With r2SCAN+rVV10, we obtain for Sr (Fm-3m) a cell volume per atom of 56 Å3/atom. Experiment gives Sr (Fm-3m) a volume of 56.32 Å³/atom (diffraction).

With AM05, we obtain for zincblende CuI a lattice constant a of 5.971 Å. Measurements on it find a = 6.05 Å (zincblende, 298 K).

Calculations on dimorphite (As4S3) (Pnma) with OFR2 yield an isotropic shear modulus of 5.71 GPa, an effective isotropic Young modulus Y of 14.5 GPa, an isotropic Poisson ratio ν of 0.271, an elastic tensor component C11 of 16.2 GPa, an elastic tensor component C12 of 4.9 GPa and an elastic tensor component C13 of 10.0 GPa.

Calculations on monoclinic Ba2TiO4 (P21/c) with MACE-MPA-0 (a learned potential that was trained on PBE), at its own relaxed structure and not DFT's yield a cell volume per atom of 19 Å3/atom. When it is measured, the volume is 17.65 Å³/atom (diffraction).

Calculations on CdCl2-type CoCl2 (R-3m) with B3LYP (remark: it relaxed far from the starting structure) yield an electronic dielectric constant of 2.53.

With r2SCAN+U, Reuss's bound, as under hydrostatic pressure, we obtain for layered LiCoO2 (R-3m) a bulk modulus of 158 GPa. Experimentally, it has a bulk modulus of 141 GPa (layered rhombohedral (O3), powder, 300 K, high-pressure synchrotron XRD).

With MS2, we obtain for cubic V (Im-3m) an isotropic shear modulus of 14.4 GPa, an effective isotropic Young modulus Y of 42.1 GPa, an isotropic Poisson ratio ν of 0.464, an elastic tensor component C11 of 270 GPa, an elastic tensor component C12 of 159 GPa and an elastic tensor component C13 of 159 GPa. As measured, it has a shear modulus of 46.69 GPa (polycrystal, 293 K), a Young's modulus of 125 GPa, a Poisson's ratio of 0.37 (bcc, 298 K), a C11 of 228 GPa (single crystal, 300 K) and a C12 of 119 GPa (cubic, single crystal, 293 K).

Calculations on rocksalt NaCl (Fm-3m) with hybrid DFT (HSE06) yield a Debye temperature (ΘD) of 312 K. Experiment gives it a Debye temperature of 281 K (298 K, calorimetric, room temperature fit).

Calculations on orthorhombic Ba3Ho2P4S16 (Pbcn) (single point on the r2SCAN geometry) with mBJ (remark: 4f levels left out) yield a computed minimum direct energy gap of 3.13 eV.

Calculations on chalcopyrite CdSnP2 (I-42d) (on the r2SCAN+rVV10 structure) with QSGW yield a computed minimum direct energy gap of 1.32 eV. In experiments on it, the band gap is 1.17 eV (chalcopyrite).

Calculations on skutterudite CeRu4P12 with r2SCAN+D3 yield a lattice constant a of 8.026 Å. Measurements on it find a = 8.038 Å (X-ray diffraction).

Calculations on CaAlSiN3 (Cc) with optB88-vdW yield a cell volume per atom of 12 Å3/atom.